Calculated properties

| crystal | symmetry | system | method | remark | result | experiment |
|---|---|---|---|---|---|---|
| hexagonal K3Bi | P63/mmc | (0001) surface, 10.9 Å film | HISS+SOC | - | electron affinity 1.92 eV | - |
| Ca2VO4 | Pbam | (010) surface, 4.6 Å film | r2SCAN+D3(BJ)-ATM | - | calculated band gap 1.34 eV | - |
| tetragonal InGaAl2P4 | P-4m2, no. 115 | point defect V_Al^{×} (site 2 of 3), 32 atoms/cell | HSE06 | - | calculated widest gap near the Fermi level 0.782 eV; calculated gap between filled and empty levels 0.000 eV | - |
| ZrNi5Zn7 | C2 | - | PBEsol | - | density of states within about 0.4 eV of the Fermi level 0.572 states/eV per atom | - |
| cubic magnesium peroxide | - | point defect Bi_Mg, on 1 of 16 sublattice sites | HSE06 | - | calculated widest gap near the Fermi level 2.820 eV; calculated gap between filled and empty levels 2.820 eV; net spin moment of the cell 1 μB; largest spin moment on one atom 0.464 μB | MgO2 (Pa-3): optical gap = 4.41 eV (nanostructure, UV-Vis absorption) |
| rhombohedral Pt3Au2 | R-3m, no. 166 | - | PBEsol | - | density of states within about 0.2 eV of the Fermi level 0.998 states/eV per atom | - |
| rhombohedral La4In3(11-20) slab | R-3, no. 148 | 14.6 Å thick layer | PBEsol | - | surface energy 0.86 J/m2 | - |
| monoclinic Pt3Ni5GeSi3 | Pm, no. 6 | point defect Ge_Si^{×} (next to 6 Ni and 3 Pt), 24 atoms/cell | HSE06 | - | density of states within about 0.4 eV of the Fermi level 0.154 states/eV per atom | - |
| orthorhombic Ti2MoC3 | Pnma, no. 62 | - | HSE06 | - | density of states within about 0.4 eV of the Fermi level 0.263 states/eV per atom | - |
| trigonal TaSi2 (tantalum disilicide) | P3112, no. 151 | point defect Ga_Ta, on 1 of 9 sublattice sites | HSE06 | doubtful: the average over energy may be far from the value at the Fermi level itself, and can even change the other way | density of states within about 0.4 eV of the Fermi level 0.236 states/eV per atom | - |
| trigonal HfTiN | P3m1, no. 156 | - | PBEsol | - | density of states within about 0.2 eV of the Fermi level 0.997 states/eV per atom; mean Fermi velocity 2.313 10⁵ m/s; elastic constant C11 347.2 GPa; elastic constant C12 58.22 GPa; elastic constant C13 101.2 GPa; elastic constant C33 352.3 GPa | - |
| monoclinic IrAg2Zn5 | C2/m, no. 12 | point defect V_Ir^{×}, vs. pure elements, 32 atoms/cell | r2SCAN+SOC | doubtful: it includes the strain energy of another functional's geometry | formation energy 1.09 eV | - |
| Co | - | (0001) film, about 10 Å thick | MS1 | - | calculated band gap 0.00 eV | - |
| hexagonal CaHSBr(11-20) slab | P63mc, no. 186 | 6.5 Å thick layer | HSE06 | - | ionization energy 6.68 eV | - |
| Ba6Au3Cu9ZnAs11 | C222 | - | LDA | - | density of states within about 0.4 eV of the Fermi level 0.351 states/eV per atom | - |
| SrRuSi2 | - | (010)-oriented film, film thickness ~8 Å, plane indexed on the ordered lattice | r2SCAN | - | work function 3.53 eV | - |